r²SCAN predicts that Al4Ni3Cr14B14 (Cmmm, No. 65) has a calculated energy gap of 0.00 eV.

r2SCAN+rVV10 predicts that La2Sn2O5 (P-4m2) has a calculated energy gap of 1.60 eV.

r2SCAN+U predicts that Mn2Gd2O7 (Imma, No. 74) has a calculated energy gap of 1.37 eV.

HSE predicts that Na2Mn3SiO6 (P31m) has a calculated energy gap of 2.88 eV.

HSE06+D3 gives BiCo2GaO5 (Cmcm) a calculated energy gap of 3.48 eV.

r²SCAN gives Cu15O12(AsO4)2 (P-1) a calculated energy gap of 0.00 eV.

r²SCAN predicts that In3O4 (P21/c) has a calculated energy gap of 1.15 eV.

r²SCAN predicts that Mn3CrMoSc (P63mc, No. 186) has a calculated energy gap of 0.00 eV.

Experiment gives In2Se3 (R3m) a band gap of 1.25 eV (alpha (3R), rhombohedral layered, 300 K, scanning tunnelling spectroscopy). r2SCAN+rVV10 predicts that α-indium sesquiselenide (R3m, No. 160) has a calculated energy gap of 1.06 eV.

r²SCAN gives CoSi2P4 (C2) a calculated energy gap of 0.00 eV.

r²SCAN predicts that Co2Pd3 (R-3m) has a calculated energy gap of 0.00 eV.

HSE predicts that NbTa2O8 (Cmm2, No. 35) has a calculated energy gap of 0.00 eV.